Calculated properties

Q: What does MACE-MPA-0 (machine-learned potential) give for AlNV3 (No. 63)?
A: The volume is 12 Å³/atom.

Q: What does r2SCAN give for C (C2/m)?
A: The volume is 6 Å³/atom.
Experimentally, C (Fd-3m) has a volume of 5.67 Å³/atom (diffraction).

Task: estimate the r²SCAN+rVV10 result for Na2IrF6 (sodium hexafluoroiridate(IV)) (No. 162) (at 10 GPa) (remark: doubtful: the run may have ended in a false, metastable or unconverged electronic or spin state).
Answer: volume 11 Å³/atom

Task: estimate the r2SCAN result for AgAl4Ba2Pd3 (No. 115).
Answer: volume 22 Å³/atom

Task: estimate the PET-OMat-S (machine-learned potential) result for CdPbRb2Te4 (No. 121).
Answer: volume 39 Å³/atom

Q: What does GFN1-xTB (tight binding) give for InN (P63/mmc)?
A: The volume is 15 Å³/atom.
Experimentally, InN (P63mc) has a volume of 15.39 Å³/atom (diffraction).

Q: What does PBEsol give for AsBiY2 (No. 123)?
A: The volume is 27 Å³/atom.

Task: estimate the r2SCAN result for CuBC4N4 (copper(I) tetracyanoborate) (No. 215).
Answer: volume 16 Å³/atom

Task: estimate the r²SCAN+D3(BJ) result for NbSSe (No. 6).
Answer: volume 21 Å³/atom

Task: estimate the PBEsol result for Ag2CuFrTe2 (No. 12).
Answer: volume 37 Å³/atom

Task: estimate the GFN1-xTB (tight binding) result for Al5As3NP (No. 44).
Answer: volume 19 Å³/atom

Q: What does r²SCAN+D3(BJ) give for C7H12Cl6N6O6 (No. 5) (at 3 GPa)?
A: The volume is 10 Å³/atom.
Experiment gives C7H12Cl6N6O6 (C2) at ambient pressure a volume of 12.30 Å³/atom (295 K, diffraction).

Q: What does EAM (force field) give for AgCu4Pt3 (No. 25)?
A: The volume is 13 Å³/atom.

Q: What does HSE06 give for Ti2GaN (P63/mmc)?
A: The volume is 13 Å³/atom.

Q: What does HSE06 give for BeHg3S4 (No. 160)?
A: The volume is 23 Å³/atom.

Task: estimate the rigid-ion Morse (force field) result for Al2BaO6Zr (No. 155) (at 6 GPa).
Answer: volume 11 Å³/atom

Task: estimate the MACE-MPA-0 (machine-learned potential) result for B5Ga2N6P (No. 160) (under biaxial strain of +2% in the (0001) plane).
Answer: volume 8 Å³/atom

Task: estimate the PBEsol result for Nb2Pd3Pt (No. 25) (under biaxial strain of -1.5% in the (100) plane).
Answer: volume 15 Å³/atom

Q: What does LAK give for Br2GeI2Rb2 (No. 139) (under biaxial strain of +1% in the (001) plane)?
A: The volume is 41 Å³/atom.

Q: What does r²SCAN+D3(BJ) give for CH7N7O4 (No. 7) (at 3 GPa)?
A: The volume is 8 Å³/atom.
Experiment gives CH7N7O4 (Pc) at ambient pressure a volume of 9.59 Å³/atom (293 K, diffraction).

Q: What does SevenNet-0 (machine-learned potential) give for Ge11Sn (No. 21)?
A: The volume is 25 Å³/atom.

Task: estimate the GAM result for CuF6V (No. 148).
Answer: volume 13 Å³/atom

Task: estimate the HSE06 result for FeRh2Te4 (P-1).
Answer: volume 23 Å³/atom

Q: What does MS1 give for BaO3Pb2 (No. 15) (at 2 GPa)?
A: The volume is 21 Å³/atom.